Calculated properties

Calculations on HfSSe [P3m1, no. 156] with DFT (LDA) yield an enthalpy of formation of -1.6 eV atom⁻¹.
Calculations on MgZn$_{3}$SnO$_{6}$ [R3m, no. 160] (ε_[1$\bar{1}$00] = -1%, uniaxial) with DFT-PBE (remark: doubtful: the gap is so narrow that the bands may be crossed or inverted) yield a calculated lowest direct bandgap of 0.140 eV.
With DFT-PBEsol, we obtain for Li$_{4}$AgF$_{5}$ [C2/m, no. 12] a cell length a of 9.560 angstrom, a unit-cell edge length b of 2.834 angstrom, a unit cell dimension c of 8.001 angstrom, a volumetric mass density of 3.931 g/cm^3, an average nearest-neighbor distance of 1.996 angstrom and a β angle of the conventional unit cell of 116.0 degrees.
Calculations on HfGeO$_{4}$ [Cmmm, no. 65] with BLYP yield a cell volume per atom of 12 Å^3/atom. When HfGeO4 (I41/a) is measured, the volume is 10.34 Å³/atom (diffraction).
Calculations on α-MgSO$_{4}$ (ε_[010] = +1.6%, uniaxial) with PET-OMat-S (machine-learned potential) yield a cell volume per atom of 12 Å^3/atom. Experiment gives unstrained MgSO4 (Cmcm) a volume of 10.96 Å³/atom (4 K, diffraction).
With r²SCAN+rVV10, we obtain for Sn$_{2}$PtS$_{3}$Se$_{3}$ [Cm, no. 8] (+2.4% isotropic strain within the (001) plane) a maximum first-shell bond length around selenium of 2.712 angstrom and an ε$_{zz}$ (z normal to the (001) plane) of -3.181 %.
With DFT (LDA), we obtain for Pd$_{2}$AuIn [Fm$\bar{3}$m, no. 225] an enthalpy of formation of -0.4 eV atom⁻¹.
Calculations on TaCrTiC [P$\bar{3}$m1, no. 164] (15 GPa) with DFT-PBEsol yield a cell volume per atom of 12 Å^3/atom.
Calculations on TaSi$_{5}$C$_{6}$ [P3m1, no. 156] with LAK yield a mean density of states in a window of roughly ±0.4 eV centred on E$_{F}$ of 0.141 states/eV per atom.
Calculations on ZrRuCo5Ge6 [Cmm2] (+3% biaxial strain in the (010) plane) with DFT-PBE yield a calculated VBM–CBM gap of 0.0 eV.
With HSE03, we obtain for a two-dimensional crystal of ordered ZrS$_{0.5}$Se$_{1.5}$ (same cell size and shape as Mo$_{2}$SSe$_{3}$) a calculated VBM–CBM gap of 0.0 eV.
With DFT (LDA), we obtain for GeC3O8 [C2] (+4.5% biaxial strain in the (001) plane) a directionally averaged hole effective mass (harmonic mean) of 2.014 m_e.